Computed values

Task: estimate the HSE06+D3 result for Zr2SOH2Br2 (Pm, monoclinic) (+1.2% shear strain between [100] and [010]).
Answer: computed minimum direct energy gap 3.597 eV, median ħω of optical transitions 7.096 eV, strain-induced change in total energy 0.564 meV per atom and shearing stress (τ) 0.859 GPa

Task: estimate the r2SCAN result for Ti4Ru2Fe4Ir2Zn3Ga (Fmm2, orthorhombic) (at 4 GPa).
Answer: net magnetization 0.33 μ_B/atom

Task: estimate the HSE06 result for RbCrS2O8 (P-3, trigonal) (remark: doubtful: it includes the strain energy of another functional's geometry).
Answer: formation enthalpy -1.87 eV atom⁻¹

Q: What does PBEsol give for MnFe4Co4Ni (P4mm, tetragonal) (-1.5% uniaxial strain along [110])?
A: The density of states within about 0.2 eV of the Fermi energy is 1.513 states/eV per atom, the near-E_F spin polarization is 12.16 %, the maximum spin magnetic moment on a single atom is 2.256 Bohr magnetons, the strain-induced change in total energy is 4.615 meV per atom and the axial stress under uniaxial loading (tensile positive) is -3.700 GPa.

Q: What does HSEsol give for Co2NiIr2Al5 (P-1, triclinic)?
A: The computed band gap E_g is 0.00 eV.

Q: What does LC-ωPBE give for O (P41212) (at 6 GPa) (remark: doubtful)?
A: The computed band gap E_g is 8.47 eV.

Task: estimate the SevenNet-0 (machine-learned potential) result for MoPd2 (Immm, orthorhombic).
Answer: formation enthalpy -0.13 eV atom⁻¹

Q: What does LDA give for PbZnTe2 (C2/m) (remark: doubtful: it includes the strain energy of another functional's geometry)?
A: The formation enthalpy is -0.14 eV atom⁻¹.

Q: What does r2SCAN give for BeCd2SSe2 (Cm)?
A: The formation enthalpy is -0.83 eV atom⁻¹.

Q: What does r2SCAN+D3(BJ) give for C8H6BrN3O2 (P-1, triclinic) (+2.4% biaxial strain in the (001) plane, other dimensions held)?
A: The mean nearest-neighbor separation is 1.215 angstrom, the minimum first-shell distance around Br is 1.896 angstrom and the longest Br–X distance (X = first-shell neighbor) is 1.896 angstrom.

Task: estimate the PBEsol result for Cu2ZnSiS3Te (P1, triclinic).
Answer: hole conductivity effective mass (directional harmonic mean) 0.433 m0 and relative energy vs. the Cm ordering with 50% heteroatomic pairs 7.637 meV per atom

Task: estimate the HSE12s result for Li2RhGa (F-43m, cubic) (-2.4% biaxial strain in the (001) plane).
Answer: average volume per atom 12.9 Å³/atom
As measured, unstrained Li2RhGa (F-43m) has a volume of 13.72 Å³/atom (diffraction).

Q: What does LDA give for thortveitite-type Mg2As2O7 (C2/m) (remark: doubtful)?
A: The hole conductivity effective mass (directional harmonic mean) is 1.320 m0.

Task: estimate the r2SCAN result for WTiIr2O8 (Cmm2, orthorhombic) (+0.5% biaxial strain in the (100) plane).
Answer: average volume per atom 11.1 Å³/atom

Task: estimate the r2SCAN+D3(BJ) result for O1-nickel dioxide (+1.6% uniaxial strain along [1-100]) (remark: doubtful).
Answer: hole conductivity effective mass (directional harmonic mean) 3.212 m0

Task: estimate the r2SCAN result for Au3Cu (Pm-3m, cubic) (-2% biaxial strain in the (111) plane).
Answer: average volume per atom 15.9 Å³/atom
Experimentally, unstrained Au3Cu (Pm-3m) has a volume of 15.76 Å³/atom (diffraction).

Task: estimate the PBEsol result for Zr2TiZn3 (P4/mmm, tetragonal).
Answer: formation enthalpy -0.27 eV atom⁻¹

Q: What does MACE-MPA-0 (machine-learned potential) give for Cs2NaInF6 (Fm-3m, cubic)?
A: The B_0 is 32 GPa.

Task: estimate the PET-OMat-S (machine-learned potential) result for Nb2W4C3N3 (P3m1, trigonal).
Answer: c44 165.8 GPa, Poisson's ratio (Voigt–Reuss–Hill average) 0.254, longitudinal acoustic velocity (polycrystalline average) 6.892 km/s, transverse acoustic velocity v_T in polycrystalline form 3.957 km/s and Debye temperature derived from elastic moduli 592.0 K

Task: estimate the HSE06 result for Ge3H12AlN (R3m) (remark: doubtful: it includes the strain energy of another functional's geometry).
Answer: formation enthalpy 0.07 eV atom⁻¹

Task: estimate the ωB97X result for HfGeN2O (Cc) (-1.5% biaxial strain in the (001) plane, other dimensions held).
Answer: computed minimum direct energy gap 9.405 eV

Task: estimate the PET-MAD-S 1.6 (machine-learned potential) result for IrAgS4 (P2/m).
Answer: B_0 59 GPa

Q: What does PET-OMat-S (machine-learned potential) give for Sn5Pb4Si3 (P3m1, trigonal)?
A: The c44 is 12.72 GPa, the Poisson's ratio (Voigt–Reuss–Hill average) is 0.311, the longitudinal acoustic velocity (polycrystalline average) is 3.090 km/s, the transverse acoustic velocity v_T in polycrystalline form is 1.620 km/s and the Debye temperature derived from elastic moduli is 165.9 K.

Task: estimate the r2SCAN result for Ca2La2Pd2CuAg (Cm, monoclinic) (at 1 GPa).
Answer: unit-cell edge length a 8.024 angstrom, lattice constant b 8.875 angstrom, c 5.934 angstrom, volumetric mass density 6.198 g cm⁻³, mean nearest-neighbor separation 2.898 angstrom and minimum first-shell distance around Ca 3.046 angstrom